First-principles data

Within LAK, CdNiFe₄O₈ (R3m, no. 160) (keeping the MgNiFe₄O₈ lattice) is found to have a net spin moment of 1.6 μB/atom.
Within DFT-PBE, lautite (CuAsS) (Pnma) is found to have a calculated Eg of 0.0 eV.
Within PET-OMat-S (machine-learned potential), Ba₃AsBi (P6₃/mmc, no. 194) (remark: doubtful: it relaxed to a cell whose proportions differ from the given one's by over 8%) is found to have an average volume per atom of 43 Å³/atom.
Within DFT (LDA), MgGeN₂ (P3m1, no. 156) ((0001) in-plane biaxial strain of +1%) is found to have an energy difference ΔE with respect to the unstrained lattice of 2.350 meV per atom and a mean in-plane normal stress in the tension-positive convention of 3.179 GPa.
Within DFT (r2SCAN), HfTi₂ (C2/m, no. 12) is found to have an average DOS within approximately ±0.2 eV of the Fermi level of 0.925 states/eV per atom.
Al2B3N2P3 (Cm) (-1.5% uniaxial strain along [010]) was studied in DFT (LDA), where its cell parameter a equals 19.33 Å, its cell parameter along the b axis equals 2.959 Å, its cell length c equals 4.113 Å, its mass density equals 2.986 g/cm3, its mean nearest-neighbour (NN) spacing equals 1.761 Å and its d_min(N–first shell) equals 1.490 Å.
Within DFT-PBEsol, Mg2SSe (P4/mmm) (+1.5% uniaxial strain along [110]) is found to have a cell parameter a of 3.785 Å, a cell length c of 5.299 Å, a mass density of 3.494 g/cm3, a mean nearest-neighbour (NN) spacing of 2.649 Å, a d_min(Se–first shell) of 2.649 Å and a first-shell Se bond distance (max.) of 2.700 Å.
Experimentally, PtGe2 (Pnnm) has a = 5.779, b = 6.197, c = 2.914 Å (diffraction, on the paper's own axes). Within DFT (r2SCAN), PtGe2 (Pnnm) (-2% biaxial strain in the (001) plane) is found to have a cell parameter a of 5.646 Å, a cell parameter along the b axis of 6.091 Å, a cell length c of 3.093 Å, a mass density of 10.63 g/cm3, a mean nearest-neighbour (NN) spacing of 2.489 Å and a d_min(Ge–first shell) of 2.488 Å.
A sheet of InGaS2 (on the lattice of InGaSe2) was studied in HSE06@PBE (remark: doubtful), where its conduction band minimum below the vacuum level equals 4.8 eV.
Within PET-OMat-S (machine-learned potential), Ni₂Cu₂In₃Sn (Pmm2, no. 25) is found to have a compression modulus of 83 GPa.
ordered GeS₀.₅Te₀.₅ (Pm, no. 6) was studied in DFT-PBEsol, where its d_min(Ge–first shell) equals 2.430 Å and its first-shell Ge bond distance (max.) equals 2.542 Å.
Within PBE+D3(BJ), a freestanding sheet of CaZnCl₄ (keeping the CaCdCl₄ lattice) is found to have an ionisation energy of 7.9 eV.